Cd₃AsI₃ (Pm, No. 6)
functional: r2SCAN+rVV10
magnetic moment: 0.00 μB per atom

NbTc₂Sb(110) surface (Fm3̄m, No. 225)
functional: r2SCAN+rVV10
surface energy: 2.40 J/m²

TiCoP (P6̄2m, No. 189)
functional: r2SCAN
formation energy: -1.06 eV per atom

La₂O₂Se (lanthanum oxyselenide) (P3̄m1, No. 164)
functional: PBE0
band gap by PBE0: 4.09 eV

CsNb₃S₆ (P6₃/mcm, No. 193)
functional: r2SCAN
magnetic moment: 0.07 μB per atom

Sr3NiScO6 (C2/c)
functional: r2SCAN+U
magnetic moment: 0.09 μB per atom

CsFeO₂ (Ima2, No. 46)
functional: PBE
magnetic moment: 0.00 μB per atom

RbMo₃S₃ (P6₃/m, No. 176)
functional: PBE
formation energy: -0.83 eV per atom

MnF2 (Pbcn)
functional: r2SCAN
volume: 12.8 Å³ per atom
measured: MnF2 (P42/mnm): volume = 13.11 Å³/atom (diffraction)

NpB6 (Pm-3m)
functional: r2SCAN
volume: 9.9 Å³ per atom

Be2TiSe4 (I-42m)
functional: HSE06+D3
formation energy: -0.82 eV per atom

CsRb₂KS₄ (Pmm2, No. 25)
functional: derived from G0W0@HSE06
widening of HSE06's gap by G0W0: 1.45 eV

NaYNiRuO6 (P21), element: Na
functional: r2SCAN+U
mean voltage of taking out all its Na: 3.69 V

Na₂SiO₃ (sodium metasilicate) (Cmc2₁, No. 36)
functional: r2SCAN
bulk modulus: 69 GPa

Mg2FeO4 (C2/m)
functional: r2SCAN+U
magnetic moment: 0.00 μB per atom

Rb₂CuCrF₆ (Fm3̄m, No. 225)
functional: r2SCAN+U
theoretical least direct gap: 1.28 eV